compound  space group  system  method  remark  result  expt.
KInS2  #166  -0.75% biaxial strain in the (0001) plane  PBEsol  -  computed band gap 1.98 eV  -
ordered ZnS0.5Se0.5  #156  +1% biaxial strain in the (0001) plane  AM05  -  electron effective mass 0.14 electron masses  -
TiMoS4  #187  -  GFN1-xTB (tight binding)  doubtful: it relaxed to a cell whose proportions differ from the given one's by over 8%  elastic constant C33 80.59 GPa; elastic constant C44 3.56 GPa; Poisson's ratio (Hill average) 0.348  -
Ga2AlB3N6  #156  -  LDA  -  density of states within about 0.4 eV of the Fermi level 0.294 states/eV per atom  -
RbTiSSe  Pmm2  -  PBE  -  density of states within about 0.2 eV of the Fermi level 0.614 states/eV per atom; mean Fermi velocity 1.132 10⁵ m/s; spin polarisation near the Fermi level 99.75 %; largest spin moment on one atom 0.993 μB  -
Zn2Cd2Se3Te  #25  -  SevenNet-l3i5 (machine-learned potential)  without LO-TO splitting  highest zone-center phonon 193 cm⁻¹  -
W2Se3S  Cm  -  PET-OMat-S+D3(BJ) (machine-learned potential)  -  volume 19.4 Å³ per atom  -
layered alpha-LiAlO2  -  +0.75% biaxial strain in the (0001) plane  PBEsol  -  lowest optical phonon at the zone centre (negative if imaginary) 250.0 cm⁻¹; mean electronic relative permittivity 3.125; long-wavelength refractive index (mean over directions) 1.768; birefringence (extraordinary less ordinary index) -0.057  unstrained LiAlO2 (phase not stated): refractive index = 1.6038 (at 589 nm, least principal value)
Zn4SSe2Te  #156  -  PBE0  -  computed smallest direct gap 2.124 eV  -
LiCo3C  #221  -  LAK  doubtful  volume 11.4 Å³ per atom  -
Ga5AlAs6  #156  +0.8% uniaxial strain along [1-100]  PBE  -  computed band gap 0.26 eV  -
Sr3VMnO8  #160  +2% biaxial strain in the (0001) plane  PBEsol  -  volume 14.1 Å³ per atom  -
Ag  #225  -  PBE  -  volume 17.8 Å³ per atom  volume = 17.06 Å³/atom (diffraction)
CoCu  #65  -  r2SCAN  -  density of states within about 0.2 eV of the Fermi level 0.638 states/eV per atom; mean Fermi velocity 4.523 10⁵ m/s; spin polarisation near the Fermi level -57.40 %; largest spin moment on one atom 1.875 μB  -
HfMn6Sn6  #191  no spin  PBE  -  volume 16.6 Å³ per atom  -
Mo2RhPt  #25  +0.8% biaxial strain in the (100) plane  MACE-MPA-0 (machine-learned potential)  -  energy relative to the unstrained cell 2.433 meV/atom; mean in-plane stress, positive in tension 3.234 GPa  -
ZnGeCS  #25  -  PBE  -  lowest optical phonon at the zone centre (negative if imaginary) 128.9 cm⁻¹  -
simple cubic Bi  -  -  PBE  -  density of states within about 0.2 eV of the Fermi level 0.593 states/eV per atom  -
RbAlO2  #227  +0.8% biaxial strain in the (001) plane  HSE06@PBE  -  computed smallest direct gap 5.069 eV  -
Co2Cu  #164  +2% biaxial strain in the (0001) plane  MACE-MPA-0 (machine-learned potential)  -  volume 11.6 Å³ per atom  -
SnZnSeTe  #6  -  LDA  doubtful: it includes the strain energy of another functional's geometry  formation energy -0.27 eV per atom  -
LuScO2Br2  #99  -3.6% biaxial strain in the (001) plane  PBE0  -  computed smallest direct gap 6.169 eV  -
TaMo2CrN4  #156  -  PBEsol  doubtful  lattice constant a 2.839 Å; lattice constant c 11.01 Å; density 10.39 g/cm³; mean distance to the nearest neighbour 2.123 Å; shortest distance from Mo to its first shell of neighbours 2.130 Å; longest distance from Mo to its first shell of neighbours 2.205 Å  -
HfSi2C3  #156  -  PET-OMat-S (machine-learned potential)  -  bulk modulus 172 GPa  -
Li4NiHg2Sn  R3m  -  r2SCAN  -  volume 16.4 Å³ per atom  -
CdI2-type PdTe2  -  -  rVV10  -  volume 26.3 Å³ per atom  volume = 23.90 Å³/atom (113 K, diffraction)
half-Heusler TaFeSb  -  -  PBEsol  -  density 11.66 g/cm³; mean distance to the nearest neighbour 2.550 Å; lattice constant a 5.889 Å; mean distance from the Ta site to its 4 nearest neighbours 2.550 Å  a = 5.938 Å (cubic half-Heusler, ceramic, powder XRD)
M'-YTaO4  -  -  PBEsol  -  density 7.645 g/cm³; mean distance to the nearest neighbour 1.974 Å; lattice constant a 5.100 Å; lattice constant b 5.419 Å; lattice constant c 5.284 Å; β of the conventional cell 96.69 °  a = 5.109, c = 5.296 Å (powder, synchrotron X-ray diffraction, on the paper's own axes); YTaO4 (M' monoclinic, P2/c): density = 7.55 g/cm³ (lightly doped phosphor)
ordered InAs0.5Sb0.5  #166  +2% biaxial strain in the (10-10) plane  PBE  -  lattice constant c 21.97 Å; density 6.583 g/cm³; mean distance to the nearest neighbour 2.926 Å; shortest distance from In to its first shell of neighbours 2.860 Å; longest distance from In to its first shell of neighbours 3.135 Å; strain normal to the (10-10) plane -2.164 %  -
NaMgAlSe3  C2/c  -  PBEsol  doubtful  hole mass (harmonic mean over directions) 0.644 m_e  -
Sr3O2Se  #164  -  PBEsol  -  formation energy -2.41 eV per atom  -
ordered CoGe0.25Si0.75  #146  at 4.5 GPa  PET-OMAD-S (machine-learned potential)  without LO-TO splitting  highest zone-center phonon 434 cm⁻¹  -